Calculations on ZrHf₂SiO₈ (Pmm2, no. 25) with DFT-LDA yield an atomic volume of 10.2 Å3/atom. With r²SCAN+rVV10, we obtain for WPI (P-6m2) (at 1 GPa) an atomic volume of 20.2 Å3/atom. Calculations on Zn₃SSe₂ (P3m1, no. 156) with DFT (PBE) yield an atomic volume of 27.5 Å3/atom. Calculations on Pt₃Ge₃BC (Amm2, no. 38) with DFT (PBE) yield an atomic volume of 18.7 Å3/atom. Calculations on PbFCl-type bismuth(III) oxybromide with DFT-LDA yield an atomic volume of 20.0 Å3/atom. Experimentally, it has a volume of 20.64 Å³/atom (diffraction). Calculations on geikielite (MgTiO3) (R-3) (-2% biaxial strain in the (0001) plane) with rigid-ion Morse (force field) yield an atomic volume of 10.3 Å3/atom. In the lab, unstrained MgTiO3 (R-3) shows a volume of 10.25 Å³/atom (diffraction). Calculations on NaRbSeO₄ (P-3m1, no. 164) with AM05 yield an atomic volume of 16.9 Å3/atom. With DFT (PBE), we obtain for cubic perovskite NbSrO₃ (biaxial ε_∥ = +1%, (001) plane) an atomic volume of 13.6 Å3/atom. In experiments on unstrained NbSrO3 (Pnma), the volume is 13.07 Å³/atom (diffraction). With r2SCAN meta-GGA, we obtain for Sn₂Ag₅Nb (Pmm2, no. 25) an atomic volume of 19.0 Å3/atom. With PET-OMat-S (machine-learned potential), we obtain for PtCoGeSi (Pm, no. 6) (biaxial ε_∥ = +1.5%, (001) plane) an atomic volume of 14.6 Å3/atom. With DFT (PBE), we obtain for PtMnS₂ (P-3m1, no. 164) (remark: not the ground state) an atomic volume of 15.9 Å3/atom. With DFT (PBEsol), we obtain for Pt₃PdSiGe₃ (Pm, no. 6) (biaxial ε_∥ = -1.5%, (001) plane) an atomic volume of 15.6 Å3/atom.